Calculated properties

Compound & Space group & System & Theory & Remark & Static dielectric constant & experimental value \\
\hline
LaAgMo2O8 & I-4 & - & r²SCAN & - & 13.0 & - \\
monoclinic Sr$_{2}$La$_{2}$S$_{3}$OCl$_{2}$ & Pm, no. 6 & - & GGA-PBEsol & - & 8.1 & - \\
tetragonal Ga$_{2}$MgSiAs$_{4}$ & I-42m, no. 121 & - & GGA-PBEsol & doubtful & 14.7 & - \\
tetragonal Mg$_{5}$S$_{2}$Te$_{3}$ & I-4m2, no. 119 & - & r²SCAN & - & 7.3 & - \\
rhombohedral Mg$_{4}$STe$_{3}$ & R3m, no. 160 & - & GGA-PBEsol & - & 8.1 & - \\
post-perovskite SnCaO$_{3}$ & - & - & GGA-PBEsol & - & 13.7 & SnCaO3 (perovskite, Pnma): static permittivity = 14 (ceramic, 293 K, at 1 MHz) \\
Rb2PdO2 & Cmc21 & - & GGA-PBEsol & doubtful & 9.7 & - \\
monoclinic Zn$_{2}$Si$_{2}$AsP$_{3}$ & C2, no. 5 & - & r²SCAN & - & 11.6 & - \\
monoclinic Rb$_{2}$TeSOF$_{4}$ & Cm, no. 8 & - & r²SCAN & - & 7.3 & - \\
hexagonal IrCsTe$_{2}$ & P6$_{3}$/mmc, no. 194 & - & r²SCAN & - & 12.8 & - \\
tetragonal TaHfScO$_{6}$ & P4$_{2}$nm, no. 102 & +4.5% uniaxial strain along [100] & GGA-PBEsol & - & 35.1 & - \\
chalcopyrite AlGaP$_{2}$ & - & - & r²SCAN & - & 10.4 & - \\
tetragonal Al$_{2}$NP & P-4m2, no. 115 & - & PBEsol+D4 & - & 12.0 & - \\
tetragonal ScLiO$_{2}$ & I-42d, no. 122 & - & r²SCAN+D3(BJ) & - & 7.6 & - \\
orthorhombic ZnBeS$_{2}$ & Pmn2$_{1}$, no. 31 & - & GGA-PBEsol & - & 8.3 & - \\
tetragonal SnCdLi$_{2}$S$_{4}$ & I-42m, no. 121 & +3% biaxial strain in the (001) plane, other dimensions held & r²SCAN & - & 8.2 & - \\
orthorhombic GaSeS & Pmna, no. 53 & - & r²SCAN & - & 11.3 & - \\
monoclinic ZnN$_{6}$ & C2, no. 5 & -0.8% biaxial strain in the (001) plane & r²SCAN & - & 5.1 & - \\
rhombohedral Y$_{2}$OH$_{4}$ & R-3m, no. 166 & - & r²SCAN & - & 19.5 & - \\
α-Mg$_{2}$C$_{3}$ & - & - & r²SCAN & - & 10.2 & - \\
monoclinic CaBa$_{2}$O$_{3}$ & C2/c, no. 15 & - & GGA-PBEsol & - & 23.6 & - \\
rhombohedral KB$_{2}$NbO$_{6}$ & R-3, no. 148 & - & r²SCAN & - & 11.6 & - \\
rhombohedral Ga$_{2}$Al$_{2}$LuN$_{5}$ & R3m, no. 160 & - & GGA-PBEsol & - & 10.6 & - \\
monoclinic NaHF & C2/m, no. 12 & - & GGA-PBEsol & - & 3.9 & - \\
orthorhombic AgYSSe & Cmm2, no. 35 & +2.25% uniaxial strain along [010], other dimensions held & r²SCAN+D3(BJ)-ATM & doubtful & 18.0 & - \\
Mg2Cd3Te5 & I-4m2 & - & r²SCAN+D4 & - & 9.0 & - \\
Li4HF3 & Pm-3m & +0.75% shear strain between [110] and [001] & r²SCAN & - & 9.2 & - \\
orthorhombic BaIBr & Pnma, no. 62 & - & r²SCAN & - & 9.4 & static permittivity = 9.93 (orthorhombic, capacitance measurement) \\
SrCa2As2 & P-3m1 & -1.2% biaxial strain in the (0001) plane & r²SCAN+D3(BJ)-ATM & - & 12.5 & - \\
rhombohedral MgS & R3m, no. 160 & - & r²SCAN+D4 & - & 6.2 & MgS (rock salt, Fm-3m): static permittivity = 11 \\
rhombohedral Pb$_{4}$K$_{3}$CsO$_{6}$ & R3, no. 146 & - & r²SCAN & - & 9.5 & - \\
double perovskite TaScBa$_{2}$O$_{6}$ & - & - & r²SCAN+D3(BJ)-ATM & - & 36.4 & - \\